PET-OMat-S (machine-learned potential) run on TlSnBi (R3m) finished: volume = 36.4 Å³/atom
CHGNet 0.3.0+D3(BJ) (machine-learned potential) run on C4H12Br4FeP (F-43m), at 0.5 GPa finished: volume = 13.5 Å³/atom
PET-MAD-S 1.6 (machine-learned potential) run on C14H18Br2At2N2 (P-1), -1.5% uniaxial strain along [100] finished: volume = 13.7 Å³/atom
GGA-PBEsol run on BeHgZn2Se4 (R3m) finished: volume = 22.5 Å³/atom
LAK run on rock salt TaC, -2.4% biaxial strain in the (111) plane finished: volume = 11.0 Å³/atom [measured: unstrained TaC (Fm-3m): volume 11.04 Å³/atom (diffraction)]
MS-PBEl run on rock salt HgO (Fm-3m), started as I4/mmm finished: volume = 14.8 Å³/atom [measured: HgO (Imm2): volume 16.13 Å³/atom (diffraction)]
GFN1-xTB (tight binding) run on Al5Ga3As6Sb2 (Cm) finished: volume = 23.3 Å³/atom
DFT-LDA run on Nb2MnFeIr2Al2 (P-4m2), +1.5% biaxial strain in the (001) plane finished: volume = 13.8 Å³/atom